Calculated properties

DFT (r2SCAN) run on Ba2 H5 Ir1 (I4mm) finished: volume = 16.4 Å³/atom
DFT (r2SCAN) run on Ga2 In1 N3 (Cc) finished: volume = 12.7 Å³/atom
r2SCAN+rVV10 run on ordered CoSb2.25As0.75 (R3) finished: volume = 21.4 Å³/atom
r2SCAN+U run on Lu1 Mo1 O3 (Pnma) finished: volume = 12.0 Å³/atom
DFT (r2SCAN) run on Cs2 Sb2 Sn1 (Ibam) finished: volume = 48.1 Å³/atom
hybrid DFT (HSE06) run on K1 Lu1 Mg6 S8 (R-3m) finished: volume = 23.4 Å³/atom
DFT (r2SCAN) run on B4CN2 (Imma) finished: volume = 6.4 Å³/atom
DFT (r2SCAN) run on Cu2 In2 Pd5 (P4/mmm) finished: volume = 15.2 Å³/atom
DFT (r2SCAN) run on Al2 Co4 O9 (P-3c1) finished: volume = 8.5 Å³/atom
DFT (r2SCAN) run on Be2 Mg1 P2 (P-3m1) finished: volume = 14.3 Å³/atom
DFT (r2SCAN) run on Al3 Co4 Fe1 (P4/mmm) finished: volume = 11.4 Å³/atom
r2SCAN+rVV10 run on CoAl2Ta3O6F12 (P-3), no spin finished: volume = 11.9 Å³/atom
r2SCAN+rVV10 run on quartz-type BPO4 (P3121) finished: volume = 9.4 Å³/atom [measured: volume 9.48 Å³/atom (diffraction)]
DFT (r2SCAN) run on S1 Se1 Si1 (I4_1/a) finished: volume = 41.2 Å³/atom
DFT (r2SCAN) run on ScSe (scandium monoselenide) (P6_3/mmc) finished: volume = 20.4 Å³/atom [measured: ScSe (Fm-3m): volume 20.09 Å³/atom (diffraction)]
r2SCAN+rVV10 run on Zn3Ge2Te5 (Cm) finished: volume = 28.5 Å³/atom
r2SCAN+U run on HfV3O8 (Pc) finished: volume = 10.1 Å³/atom
DFT (r2SCAN) run on LaY2Al9 (R-3m) finished: volume = 19.9 Å³/atom
DFT (r2SCAN) run on Al3 Li2 O6 Pt1 (P6_3/mmc) finished: volume = 8.8 Å³/atom
hybrid DFT (HSE06) run on As3 Cs5 Ge1 (Pnma) finished: volume = 40.8 Å³/atom [measured: volume 39.18 Å³/atom (diffraction)]
r2SCAN+U run on Cr1 F3 O3 Rb1 V1 (Pnma) finished: volume = 13.9 Å³/atom
DFT (r2SCAN) run on Th2S3 (Pnma) finished: volume = 23.5 Å³/atom [measured: volume 23.61 Å³/atom (diffraction)]
DFT (r2SCAN) run on CoTi4I3 (Amm2) finished: volume = 28.4 Å³/atom
DFT (r2SCAN) run on Al2 Li1 N4 Nb1 (P2_1) finished: volume = 11.3 Å³/atom
DFT (r2SCAN) run on ordered Cs2Hg1.5Zn1.5GeSe6 (C2/c) finished: volume = 31.4 Å³/atom
r2SCAN+rVV10 run on Rb2SnTe4 (C2/m) finished: volume = 42.5 Å³/atom
DFT (r2SCAN) run on ScZrTc4 (P63mc) finished: volume = 16.9 Å³/atom
r2SCAN+rVV10 run on Ag1 Sb1 Te3 (R-3m) finished: volume = 28.2 Å³/atom
hybrid DFT (HSE06) run on ordered In0.125Al0.875N (Cm) finished: volume = 10.9 Å³/atom
DFT (r2SCAN) run on Be1 O3 Zn2 (Cmc2_1) finished: volume = 9.8 Å³/atom
DFT (r2SCAN) run on Ge3 In1 K1 Si2 (Cmc2_1) finished: volume = 23.4 Å³/atom
hybrid DFT (HSE06) run on Ag1 Sc1 Te2 (P3m1) finished: volume = 29.4 Å³/atom